Compound, Symmetry, System, experiment, Theory, Result
GdAgOSe, #109, -, -, PBEsol, a-axis length 5.330 Å; lattice parameter c 10.69 Å; mass density 7.877 g cm⁻³; mean nearest-neighbour distance 2.346 Å
NaV2O4, Pmmn, -, -, PBE+U, a-axis length 6.077 Å; b 11.54 Å; lattice parameter c 5.084 Å
La3Ta2N3O4, I-4m2, -2.25% uniaxial strain along [110], -, r²SCAN, a-axis length 4.021 Å; lattice parameter c 20.84 Å; mass density 8.723 g cm⁻³; mean nearest-neighbour distance 2.169 Å; shortest center-to-vertex distance in the O coordination polyhedron 2.017 Å; first-shell O bond distance (max.) 2.332 Å
Sr2FeOsO6, I4/mmm, -, -, PBE+U, a-axis length 5.643 Å; lattice parameter c 7.901 Å
MnFe₂Ni₃, #10, +3% biaxial strain in the (001) plane, -, PBE, a-axis length 4.472 Å; b 2.668 Å; lattice parameter c 6.093 Å; mass density 7.833 g cm⁻³; mean nearest-neighbour distance 2.484 Å; shortest center-to-vertex distance in the Fe coordination polyhedron 2.432 Å
PtPdNi₂Si₄, #6, +2.25% uniaxial strain along [010], -, PBEsol, a-axis length 5.311 Å; b 3.494 Å; lattice parameter c 5.737 Å; mass density 8.286 g cm⁻³; mean nearest-neighbour distance 2.320 Å; shortest center-to-vertex distance in the Si coordination polyhedron 2.296 Å
TlFeNbO₄, #95, -, -, PBE+U, a-axis length 6.746 Å; lattice parameter c 9.237 Å
Hf₂SnGeO₈, #65, +0.5% biaxial strain in the (001) plane, -, PBEsol, a-axis length 6.678 Å; b 6.737 Å; lattice parameter c 6.225 Å; mass density 8.020 g cm⁻³; mean nearest-neighbour distance 1.982 Å; shortest center-to-vertex distance in the Sn coordination polyhedron 2.044 Å
ferroelectric lithium niobate, #161, -, "a = 5.138, c = 13.848 Å (diffraction), density 4.7 g/cm³ (single crystal, Li-deficient)", PBEsol, a-axis length 5.133 Å; lattice parameter c 13.81 Å; mass density 4.673 g cm⁻³; mean nearest-neighbour distance 1.917 Å
InBSb2, R3m, -, -, r²SCAN, a-axis length 4.144 Å; lattice parameter c 21.20 Å; mass density 5.831 g cm⁻³; mean nearest-neighbour distance 2.441 Å; shortest center-to-vertex distance in the In coordination polyhedron 2.722 Å; first-shell In bond distance (max.) 2.811 Å
NbPCl, #187, -, -, PBE+D3(BJ), a-axis length 3.164 Å; lattice parameter c 12.37 Å; mass density 4.936 g cm⁻³; mean nearest-neighbour distance 2.520 Å
BaSi, Cmcm, at 1.5 GPa, "BaSi (Cmcm): a = 5.028, b = 11.929, c = 4.131 Å (diffraction, on the paper's own axes); BaSi (Cmcm) at ambient pressure: density 4.433 g/cm³ (X-ray)", PBE, a-axis length 4.996 Å; b 11.93 Å; lattice parameter c 4.102 Å; mass density 4.495 g cm⁻³; mean nearest-neighbour distance 2.930 Å; shortest center-to-vertex distance in the Ba coordination polyhedron 3.380 Å